Task: estimate the PBEsol result for Ti2SiGe (Pmmm).
Answer: formation energy -0.6 eV per atom

Task: estimate the revPBE result for the indium aluminum nitride InAlN2 (P3m1) (remark: without LO-TO splitting).
Answer: highest zone-center phonon 689 cm⁻¹

Task: estimate the PET-MAD-S 1.6 (machine-learned potential) result for Ta2N2PCl (Pc) (+2% biaxial strain in the (010) plane).
Answer: energy relative to the unstrained cell 10.11 meV/atom and mean in-plane stress, positive in tension 5.409 GPa

Q: What does r²SCAN+D3(BJ) give for tin monophosphide (P-3m1)?
A: The computed band gap is 0.0 eV.

Q: What does LDA give for PbSnO2 (P4mm) (+1.2% biaxial strain in the (001) plane)?
A: The volume is 18 Å³ per atom.

Q: What does PBE give for rock-salt lithium chloride (Fm-3m) (at 12 GPa)?
A: The hole mass (harmonic mean over directions) is 1.085 m_e.

Q: What does r²SCAN+D4 give for zinc fluoride (Pbcn)?
A: The bulk modulus is 112 GPa.
In experiments on ZnF2 (rutile, P42/mnm), the bulk modulus is 109.57 GPa (298 K, isothermal, Hill average of single-crystal constants, ultrasonic pulse).

Q: What does PBEsol give for Mg2SSe (P-4m2)?
A: The shear modulus (Hill average) is 16.38 GPa, the Young's modulus (Hill average) is 44.53 GPa, the elastic constant C11 is 81.00 GPa, the elastic constant C12 is 31.11 GPa and the elastic constant C13 is 46.88 GPa.

Task: estimate the optB88-vdW result for SnSe2 (Pa-3).
Answer: volume 31 Å³ per atom
Measurements on SnSe2 (P-3m1) find a volume of 25.64 Å³/atom (diffraction).

Task: estimate the PBE+D3(BJ) result for cobalt(II) iodide (P4/mmm) (remark: not the ground state).
Answer: formation energy 0.2 eV per atom
As measured, CoI2 (CdI2 type, P-3m1) has a formation enthalpy of -21 kcal/mol (298 K).

Q: What does PET-OMat-S (machine-learned potential) give for the manganese iron antimonide MnFeSb (P4/nmm)?
A: The elastic constant C44 is 23.33 GPa and the highest zone-centre vibration of the computed cell is 252.1 cm⁻¹.

Task: estimate the PBEsol result for the iron oxide Fe7O8 (R-3m).
Answer: volume 10 Å³ per atom

Q: What does PBE give for the zinc mercury sulfide Zn2HgS3 (P3m1)?
A: The hole mass (harmonic mean over directions) is 0.329 m_e.

Q: What does r2SCAN give for the scandium aluminum nitride ScAlN2 (Cm) (+1.5% uniaxial strain along [001])?
A: The energy relative to the unstrained cell is 0.422 meV/atom and the uniaxial stress, positive in tension is 1.020 GPa.

Task: estimate the rev-vdW-DF2 result for In2ClI (Amm2) (+1.5% uniaxial strain along [010]).
Answer: hole mass (harmonic mean over directions) 0.323 m_e, energy relative to the unstrained cell 0.266 meV/atom and uniaxial stress, positive in tension 0.195 GPa

Task: estimate the LDA result for Pd2NI (P42).
Answer: density of states within about 0.4 eV of the Fermi level 0.711 states/eV per atom

Q: What does PBE+D3(BJ) give for HgGaSeTe (P-6m2)?
A: The volume is 31 Å³ per atom.

Q: What does HSE06@PBE give for HfZrSi2O8 (C222) (-0.5% uniaxial strain along [100])?
A: The computed band gap is 5.5 eV.

Task: estimate the HSE06@PBE result for silica (Cmce) (+0.5% uniaxial strain along [010]).
Answer: computed smallest direct gap 7.190 eV
Experimentally, unstrained SiO2 (P42/mnm) has an optical gap of 8.75 eV (single crystal, 290 K, optical absorption threshold).

Task: estimate the r2SCAN result for B2 ScAg.
Answer: volume 20 Å³ per atom
Experimentally, it has a volume of 19.86 Å³/atom (diffraction).

Q: What does MS2 give for the tantalum titanium palladium silicide TaTi2PdSi4 (Pmmm)?
A: The density of states within about 0.2 eV of the Fermi level is 0.685 states/eV per atom.

Q: What does PBE give for L10 PtZn?
A: The formation energy is -0.6 eV per atom.

Task: estimate the SCAN result for silicon pyrophosphate (P21/c) (remark: doubtful: it includes the strain energy of another functional's geometry).
Answer: formation energy -2.5 eV per atom

Q: What does PBEsol give for intermetallic Ti2TaNbRu4 (P4/mmm) (+2% biaxial strain in the (001) plane, other dimensions held)?
A: The computed band gap is 0.0 eV.

Q: What does MACE-MPA-0 (machine-learned potential) give for WMoGeSi3 (P4mm) (+1% biaxial strain in the (001) plane)?
A: The volume is 14 Å³ per atom.

Q: What does PBE give for hexagonal iron germanide (no spin) (remark: doubtful: it includes the strain energy of another functional's geometry)?
A: The energy relative to the ferromagnetic start is 228.0 meV per Fe atom.

Q: What does PBE0@PBE give for a sheet of In4Ga2Se5S (-0.75% biaxial strain in its plane) (remark: doubtful)?
A: The electron affinity is 3.5 eV.

Q: What does PET-OMAD-S (machine-learned potential) give for CsAu (Pm-3m) (-0.75% uniaxial strain along [111])?
A: The volume is 36 Å³ per atom.
When unstrained CsAu (Pm-3m) is measured, the volume is 38.71 Å³/atom (diffraction).

Task: estimate the PBE result for pyrochlore yttrium hafnate (+1% uniaxial strain along [110]).
Answer: density 7.383 g/cm³, mean distance to the nearest neighbour 2.127 Å, shortest distance from Y to its first shell of neighbours 2.271 Å, longest distance from Y to its first shell of neighbours 2.538 Å and mean transverse strain -0.265 %

Task: estimate the AM05 result for 2H-gallium arsenide.
Answer: elastic Debye temperature 330.4 K
When GaAs (zincblende, F-43m) is measured, the Debye temperature is 344 K (300 K).

Q: What does PBEsol give for the yttrium scandium aluminum nitride YSc3Al3N7 (R3m)?
A: The volume is 10 Å³ per atom.

Task: estimate the PET-OMAD-S (machine-learned potential) result for InGaBAs3 (P3m1).
Answer: volume 21 Å³ per atom